DFT results

| Crystal | Space group | System | Theory | Result | experiment |
|---|---|---|---|---|---|
| InBNP | R3m, no. 160 | (112̄0)-oriented surface, 10.2 Å film | DFT-PBEsol | IP 4.76 eV | - |
| 6H-CdI2 | P-3m1 | sheet, 2 layers | DFT (LDA) | IP 6.28 eV | - |
| Heusler Co₂MnGa | - | (110)-oriented surface, 4.0 Å film | DFT-PBEsol | work function φ 4.60 eV | - |
| ordered BiSbTe₂.₅Se₀.₅ | Pm, no. 6 | - | PBE+D3(BJ) | average distance d_avg from Te to the 3 nearest atoms 3.081 angstrom; average distance d_avg from Se to the 3 nearest atoms 2.895 angstrom | - |
| Hg2ZnTe3 | P1 | Sb substituting for Te (site 5 of 6), 1 in 12 | MACE-MPA-0 (machine-learned potential) | substitutional energy 0.78 eV | - |
| MnTiI₆ | R3, no. 146 | - | DFT (LDA) | calculated Eg 0.21 eV | - |
| Fe₃Rh₃Si₂Ge | P6̄, no. 174 | - | SevenNet-l3i5 (machine-learned potential) | formation energy -0.45 eV/atom | - |
| gaspéite (nickel carbonate) | - | - | DFT-PBEsol | maximum local spin moment 1.509 μ_B | ordered moment = 1.9 μB (for Ni, at 4.5 K, by neutron diffraction, on a powder) |